Simulation summary

[r2SCAN meta-GGA] Hf5As4 (C2/m, No. 12): volume = 20.3 Å³/atom
[r2SCAN meta-GGA] Ti5C3O2 (C2/m, No. 12): volume = 9.9 Å³/atom
[r2SCANh] Y3Ga5O12 garnet: volume = 11.5 Å³/atom; vs experimental value: volume = 11.55 Å³/atom (diffraction)
[r2SCAN meta-GGA] Cu4Au4Te (P4/nmm, No. 129): volume = 16.1 Å³/atom
[r2SCAN meta-GGA] LaAlF6 (R-3): volume = 11.4 Å³/atom
[r2SCAN+D4] antimony arsenide (SbAs) (R3m, No. 160): volume = 25.9 Å³/atom; vs experimental value: SbAs (R-3m): volume = 25.35 Å³/atom (diffraction)
[r2SCAN meta-GGA] Re2BC (P-3m1, No. 164): volume = 10.2 Å³/atom
[r2SCAN meta-GGA] La3InAs3 (P4/nmm, No. 129): volume = 29.3 Å³/atom
[r2SCAN+rVV10] CsIr2B2 (Pmna, No. 53): volume = 22.4 Å³/atom
[r2SCAN meta-GGA] Pd2Cu3Hg2 (I4mm): volume = 14.9 Å³/atom
[r2SCAN meta-GGA] H8Si9C4O15F6 (P1, No. 1): volume = 13.2 Å³/atom
[r2SCAN meta-GGA] MgRhIr2O8 (Immm, No. 71): volume = 10.6 Å³/atom
[r2SCAN meta-GGA] Sc5As4Se (Immm, No. 71): volume = 20.5 Å³/atom
[r2SCAN meta-GGA] CaPt5 (P6/mmm, No. 191): volume = 18.1 Å³/atom
[r2SCAN meta-GGA] ordered Mg0.5Zn0.5AlAsTe (Pmc21, No. 26): volume = 26.6 Å³/atom
[r2SCAN meta-GGA] half-Heusler TiPtSn: volume = 19.8 Å³/atom; vs experimental value: volume = 19.48 Å³/atom (diffraction)
[r2SCAN+rVV10] PbCdS2 (Fd-3m, No. 227): volume = 23.0 Å³/atom
[GGA-PBEsol] YHf2ZrN4 (R-3m, No. 166): volume = 12.1 Å³/atom
[r2SCAN meta-GGA] NbAu3 (I4/mmm, No. 139): volume = 17.4 Å³/atom
[r2SCAN meta-GGA] V2Tc (P-3m1, No. 164): volume = 13.4 Å³/atom
[r2SCAN meta-GGA] manganese aluminum (MnAl) (Pmma, No. 51): volume = 14.1 Å³/atom
[r2SCAN+rVV10] Sn7H (P-3m1, No. 164): volume = 31.7 Å³/atom
[r2SCAN meta-GGA] Er2TiTa2Si4 (Pnma): volume = 17.5 Å³/atom
[r2SCAN+rVV10] Cs2Ba2SrO4 (R3m, No. 160): volume = 23.2 Å³/atom